Simulation summary

When Zr3AlC2 MAX phase is calculated with r2SCAN, the volume is 16.0 Å³ per atom.
We ran r²SCAN+D3(BJ) on Bi4Se4I3Cl in Cm and found that its hole mass (harmonic mean over directions) is 1.134 m_e, its highest zone-centre vibration of the computed cell is 188.5 cm⁻¹ and its energy of mixing from BiSeI and BiSeCl in the P63mc structure is 4.557 meV/atom.
We ran optPBE-vdW on CdZn3Se3Te in P3m1 (uniaxial [11-20] strain of +1.5%, laterally clamped) (remark: without LO-TO splitting) and found that its highest zone-center phonon frequency is 208 cm⁻¹.
We ran PBEsol on LaMn2Ge2N in Cmmm (ε_biax = +1% in the (001) plane) and found that its volume is 14.9 Å³ per atom.
We ran r²SCAN+rVV10 on AsGaO2S in P4mm and found that its computed band gap is 1.24 eV.
When epsilon-Au3In (ε_biax = -0.75% in the (001) plane) is calculated with PBEsol, the density of states within about 0.2 eV of the Fermi level is 0.295 states/eV per atom, the energy relative to the unstrained cell is 1.068 meV/atom and the mean in-plane stress, positive in tension is -1.314 GPa.
When Sr2AgAuPSb in Cm is calculated with HSE12s, the computed band gap is 0.00 eV.
We ran PBEsol on ZrCo2P2 in P-3m1 and found that its lowest optical phonon at the zone centre (negative if imaginary) is 174.1 cm⁻¹.
When Sr2Ag8ZnHg in P-6m2 is calculated with r2SCAN, the volume is 21.7 Å³ per atom.
We ran r²SCAN50 on LiYRhAs in F-43m and found that its computed band gap is 2.49 eV.
When TiRu3 in P6_3/mmc is calculated with r2SCAN, the bulk modulus is 267 GPa.
We ran PBEsol on Al6GaP4As3 in R3m and found that its lowest optical phonon at the zone centre (negative if imaginary) is 42.71 cm⁻¹.
We ran r²SCAN+rVV10 on Pb3S2Se in C2/c and found that its formation energy is -0.71 eV per atom.
We ran PBEsol on TaH in Cccm and found that its resistivity at 300 K is 8.8 μΩ cm.
We ran evGW0@r²SCAN on barium disilicide in P4_332 (uniaxial [001] strain of +1.5%, laterally clamped) (remark: doubtful) and found that its computed band gap is 0.30 eV. Measurements on unstrained BaSi2 (Pnma) find a band gap of 1.24 eV (diffuse reflectance).
When AgAuO2 in Pmmm is calculated with LDA, the formation energy is -0.29 eV per atom.